| Formula | Space group | Case | Method | Remark | Result | observed |
|---|---|---|---|---|---|---|
| PtLa2Se (10-10) | R-3m, #166 | film 12.0 angstroms in thickness | HSE03 | doubtful: it includes the strain energy of another functional's geometry | specific surface energy 1.03 J m⁻² | - |
| Pt2TaMg | P4/mmm, #123 | - | MS1 | - | DOS within ~0.2 eV of E_F 0.370 states/eV per atom; mean Fermi velocity ⟨v_F⟩ 6.415 10⁵ m/s | - |
| TlKCl4 | I4_1/a, #88 | - | r2SCAN | - | V/N 30.6 Å³ per atom | volume = 30.33 Å³/atom (diffraction) |
| In2Sc2KCs3O8 | C2/m, #12 | - | SevenNet-l3i5 (machine-learned potential) | - | formation energy from the elements -2.00 eV atom⁻¹ | - |
| RhCoRu2Hf8 | I4/mmm, #139 | - | MACE-MPA-0 (machine-learned potential) | - | Voigt–Reuss–Hill shear modulus 55.38 GPa; polycrystalline Young's modulus (Hill) 148.1 GPa; highest Γ-point phonon frequency of the simulation cell 170.3 1/cm; E_mix (ref. Hf4RuRh and Hf4RuCo, both P4/mmm) 5.727 meV/atom; Poisson's ratio (Hill) 0.337; polycrystalline longitudinal sound velocity 4.102 km/s | - |
| Al5RhCa | P4/mmm, #123 | Cd dopant on an Al site (12-fold site), substituted fraction x = 1/20 | HSE06 | - | DOS within ~0.4 eV of E_F 0.313 states/eV per atom | - |
| GeSi3 | Pmm2, #25 | As dopant on a Ge site, substituted fraction x = 1/8 | r2SCAN | - | cell length a 3.862 Å; b lattice parameter 6.383 Å; length of lattice vector c 6.720 Å; mean dopant–neighbour distance over the 4 closest atoms 2.451 Å; volume change per atom 0.070 % | - |
| Mn2CoSb | F-43m | (110) surface, 6.3 Å film | SCAN+rVV10 | doubtful: it includes the strain energy of another functional's geometry | specific surface energy 1.43 J m⁻² | - |